DFT results

Nb3MoN4 (space group P-6m2) (+1% biaxial strain in the (0001) plane) was studied in DFT-r2SCAN, where its a-axis lattice constant equals 2.984 Å, its unit cell dimension c equals 11.06 Å, its density equals 8.386 g cm⁻³, its mean distance to the closest neighbouring atom equals 2.201 Å, its minimum first-shell coordination distance d_min of Mo equals 2.182 Å and its longest Mo–X distance (X = first-shell neighbor) equals 2.182 Å.
Within rVV10, HfTaS2Se2 (space group P-3m1) is found to have an a-axis lattice constant of 3.600 Å, a unit cell dimension c of 12.15 Å, a density of 7.082 g cm⁻³ and a mean distance to the closest neighbouring atom of 2.601 Å.
Within DFT-r2SCAN, BaSr₃Au₄Sn₄ (space group C2/m, monoclinic) is found to have an a-axis lattice constant of 19.20 Å, a b-axis length of 4.793 Å, a unit cell dimension c of 8.256 Å, a density of 8.024 g cm⁻³, a mean distance to the closest neighbouring atom of 2.968 Å and a β (conventional cell) of 115.1 deg.
CoPtCu₅ (space group R3m, rhombohedral) (+1.2% biaxial strain in the (0001) plane) was studied in DFT-r2SCAN, where its a-axis lattice constant equals 2.622 Å, its unit cell dimension c equals 43.63 Å, its density equals 10.96 g cm⁻³, its mean distance to the closest neighbouring atom equals 2.534 Å, its minimum first-shell coordination distance d_min of Co equals 2.539 Å and its longest Co–X distance (X = first-shell neighbor) equals 2.622 Å.
Within DFT-r2SCAN, Hf₄C₂AsSe (space group P6̄m2, hexagonal) (-1.5% biaxial strain in the (0001) plane) is found to have an a-axis lattice constant of 3.376 Å, a unit cell dimension c of 12.52 Å, a density of 11.99 g cm⁻³, a mean distance to the closest neighbouring atom of 2.402 Å, a minimum first-shell coordination distance d_min of Se of 2.750 Å and a longest Se–X distance (X = first-shell neighbor) of 2.750 Å.
Hf₄C₂AsS (space group P6̄m2, hexagonal) (+0.5% uniaxial strain along [0001]) was studied in DFT-r2SCAN, where its a-axis lattice constant equals 3.396 Å, its unit cell dimension c equals 12.25 Å, its density equals 11.47 g cm⁻³, its mean distance to the closest neighbouring atom equals 2.400 Å, its minimum first-shell coordination distance d_min of C equals 2.293 Å and its longest C–X distance (X = first-shell neighbor) equals 2.318 Å.
Mn2Co3NiAu2N (space group Fmm2) was studied in DFT-r2SCAN, where its a-axis lattice constant equals 7.391 Å, its b-axis length equals 7.782 Å, its unit cell dimension c equals 7.704 Å, its density equals 11.29 g cm⁻³, its mean distance to the closest neighbouring atom equals 2.127 Å and its minimum first-shell coordination distance d_min of Co equals 1.976 Å.
Within HSE06+D3, C4Cl3CoO4Sn (space group R3) is found to have an a-axis lattice constant of 10.13 Å, a unit cell dimension c of 9.259 Å, a density of 2.398 g cm⁻³ and a mean distance to the closest neighbouring atom of 1.555 Å.
In₂Ga₃Al₃N₈ (space group P3m1, trigonal) was studied in DFT-HSE06, where its a-axis lattice constant equals 3.236 Å, its unit cell dimension c equals 21.14 Å, its density equals 5.473 g cm⁻³ and its mean distance to the closest neighbouring atom equals 1.933 Å.
Within DFT-PBEsol, Cu3Fe2Co (space group Pm) (at 2 GPa) is found to have an a-axis lattice constant of 2.439 Å, a b-axis length of 4.107 Å, a unit cell dimension c of 6.716 Å, a density of 8.993 g cm⁻³, a mean distance to the closest neighbouring atom of 2.433 Å and a minimum first-shell coordination distance d_min of Fe of 2.425 Å.
InAl2B2As5 (space group R3m) was studied in DFT-r2SCAN, where its a-axis lattice constant equals 3.819 Å, its unit cell dimension c equals 48.08 Å, its density equals 4.635 g cm⁻³ and its mean distance to the closest neighbouring atom equals 2.263 Å.
Within DFT-HSE06, Pb₃SnSeTe₂S (space group Pmm2, orthorhombic) (-0.8% biaxial strain in the (001) plane) is found to have an a-axis lattice constant of 4.365 Å and a b-axis length of 6.265 Å.
Within DFT-HSE06, wolframite-type NiMoO4 (space group P2/c) (-3% biaxial strain in the (001) plane) is found to have an a-axis lattice constant of 4.468 Å, a b-axis length of 5.516 Å, a unit cell dimension c of 4.971 Å, a density of 5.927 g cm⁻³, a mean distance to the closest neighbouring atom of 1.844 Å and a minimum first-shell coordination distance d_min of Mo of 1.765 Å.
MnAl (space group Pm-3m) (-0.75% uniaxial strain along [111]) was studied in DFT-PBEsol, where its a-axis lattice constant equals 2.911 Å, its density equals 5.517 g cm⁻³, its mean distance to the closest neighbouring atom equals 2.505 Å, its minimum first-shell coordination distance d_min of Al equals 2.505 Å, its longest Al–X distance (X = first-shell neighbor) equals 2.526 Å and its average lateral strain equals 0.173 %. As measured, unstrained MnAl (CsCl type, Pm-3m) has a = 2.98 Å. As measured, unstrained MnAl (τ (L1_0), P4/mmm) has a density of 5.2 g/cm³.
Within DFT-r2SCAN, high-pressure clinoenstatite (MgSiO₃) (space group C2/c, monoclinic) (+1% biaxial strain in the (100) plane) is found to have an a-axis lattice constant of 9.369 Å, a b-axis length of 8.887 Å, a unit cell dimension c of 5.037 Å, a density of 3.264 g cm⁻³, a mean distance to the closest neighbouring atom of 1.701 Å and a minimum first-shell coordination distance d_min of Mg of 1.999 Å. Experiment gives unstrained MgSiO3 (enstatite, Pbca) a density of 3.21 g/cm³ (theoretical density).
Within HSE06+D3, C₂H₆Cl₅SeTa (space group Cmc2₁, orthorhombic) (at 1 GPa) is found to have an a-axis lattice constant of 7.949 Å, a b-axis length of 11.77 Å, a unit cell dimension c of 10.57 Å, a density of 3.138 g cm⁻³, a mean distance to the closest neighbouring atom of 1.630 Å and a minimum first-shell coordination distance d_min of H of 1.085 Å.
Within rVV10, C22H25Br2NO2S2Si (space group P-1) is found to have an a-axis lattice constant of 8.856 Å, a b-axis length of 9.059 Å, a unit cell dimension c of 15.81 Å, a density of 1.652 g cm⁻³ and a mean distance to the closest neighbouring atom of 1.218 Å.
Within DFT-r2SCAN, antiperovskite Ca3SnO (space group Pm-3m) (at 1 GPa) is found to have an a-axis lattice constant of 4.801 Å, a density of 3.826 g cm⁻³, a mean distance to the closest neighbouring atom of 2.599 Å, a minimum first-shell coordination distance d_min of Sn of 3.395 Å, a longest Sn–X distance (X = first-shell neighbor) of 3.395 Å and a change in cell volume of -1.593 %. As measured, Ca3SnO (cubic antiperovskite, Pm-3m) at ambient pressure has a = 4.83 Å.
ZrNbGa (space group I4/mmm, tetragonal) was studied in DFT-r2SCAN, where its a-axis lattice constant equals 3.855 Å, its unit cell dimension c equals 15.23 Å, its density equals 7.451 g cm⁻³, its mean distance to the closest neighbouring atom equals 2.780 Å, its minimum first-shell coordination distance d_min of Nb equals 2.726 Å and its longest Nb–X distance (X = first-shell neighbor) equals 2.811 Å.
Within DFT-PBEsol, cubic Mn₃Ga (space group Fm3̄m, cubic) (+3% biaxial strain in the (111) plane) is found to have an a-axis lattice constant of 5.796 Å, a density of 8.013 g cm⁻³, a mean distance to the closest neighbouring atom of 2.431 Å, a minimum first-shell coordination distance d_min of Ga of 2.447 Å, a longest Ga–X distance (X = first-shell neighbor) of 2.530 Å and a strain component in the direction normal to (111) of -1.423 %. Experimentally, Mn3Ga (D0_3, Fm-3m) has a = 5.91 Å (cubic, out-of-plane parameter, film on V (001)). Experimentally, unstrained Mn3Ga (tetragonal, I4/mmm) has a density of 7184 kg/m³ (300 K, from X-ray cell).
HfTaNb₂S₈ (space group C2/m, monoclinic) was studied in r2SCAN+D3(BJ), where its a-axis lattice constant equals 13.16 Å, its b-axis length equals 3.430 Å, its unit cell dimension c equals 11.88 Å, its density equals 5.545 g cm⁻³, its mean distance to the closest neighbouring atom equals 2.466 Å and its β (conventional cell) equals 116.4 deg.
Cs₆TeSO₈F₂ (space group F4̄3m, cubic) was studied in DFT-HSE06, where its a-axis lattice constant equals 12.21 Å, its density equals 4.097 g cm⁻³, its mean distance to the closest neighbouring atom equals 2.261 Å, its minimum first-shell coordination distance d_min of S equals 1.478 Å and its longest S–X distance (X = first-shell neighbor) equals 1.478 Å.
Within r2SCAN+D3(BJ), Sb2Ga2SSe5 (space group P-3m1) (+0.5% uniaxial strain along [11-20]) is found to have an a-axis lattice constant of 3.812 Å, a unit cell dimension c of 18.80 Å, a density of 5.665 g cm⁻³, a mean distance to the closest neighbouring atom of 2.665 Å, a minimum first-shell coordination distance d_min of Sb of 2.739 Å and a longest Sb–X distance (X = first-shell neighbor) of 2.867 Å.
TiNi₄Pt (space group F4̄3m, cubic) (at 10 GPa) was studied in DFT-r2SCAN, where its a-axis lattice constant equals 6.506 Å, its density equals 11.52 g cm⁻³, its mean distance to the closest neighbouring atom equals 2.428 Å and its ⟨d⟩ from the Pt site to its 16 NNs equals 2.727 Å.